Calculated properties

PtAl3 (Cmcm)
functional: r2SCAN+rVV10
volume: 14.8 Å³ per atom

TaRhPt (Imm2)
functional: MS-PBEl
volume: 15.2 Å³ per atom

PdSbAs (Pmn21), +1.6% biaxial strain in the (001) plane
functional: HISS
D(E) averaged from about 0.2 eV below to about 0.2 eV above E_F: 0.251 states/eV per atom
E_strain: 7.456 meV per atom
average in-plane stress (tensile positive): 3.432 GPa

B1 lead(II) telluride, +2.25% uniaxial strain along [110]
functional: DFT-PBEsol
remark: doubtful
direction-averaged optical dielectric constant: 29.95
n_∞ (orientational average): 5.472
observed: unstrained PbTe (Fm-3m): electronic permittivity 32.8, refractive index 5.5 (infrared, over 3.5-40 um)

CaPdGa2Sn (Fmm2)
functional: DFT-HSE06
D(E) averaged from about 0.4 eV below to about 0.4 eV above E_F: 0.265 states/eV per atom

Mn2GaB6 (R-3m)
functional: WC
volume: 8.2 Å³ per atom

Zr3GeO8 (I-42m), +2% biaxial strain in the (110) plane
functional: DFT-r2SCAN
E_strain: 9.229 meV per atom
average in-plane stress (tensile positive): 6.438 GPa

Cd5S2Se2Te (R3m)
functional: DFT-r2SCAN
formation energy from the elements: -0.62 eV/atom

La2MnCoSi6 (Amm2)
functional: r2SCAN+SOC
volume: 17.1 Å³ per atom

ordered Mg0.5Zn0.5O (P-6m2)
functional: DFT-r2SCAN
direction-averaged lattice contribution to the thermal conductivity at 300 K: 29.97 W m-1 K-1
basal-plane (⊥ c) lattice thermal conductivity at T = 300 K: 24.84 W m-1 K-1
lattice thermal conductivity parallel to c (300 K): 40.22 W m-1 K-1
κ_l,avg (300 K, no isotope scattering): 31.16 W m-1 K-1

Ga7P2Bi2Sb3 (R3m)
functional: DFT-PBEsol
remark: without LO-TO splitting
highest optical phonon frequency at Γ: 343 1/cm

Cd2Ge (Fm-3m)
functional: RPA@r2SCAN
formation energy from the elements: 0.14 eV/atom